DFT results

We ran CHGNet 0.3.0 (machine-learned potential) on NbAs (I41md) (under biaxial strain of +1% in the (110) plane) and found that its volume is 18.0 Å³/atom. In the lab, unstrained NbAs (I41md) shows a volume of 17.39 Å³/atom (diffraction).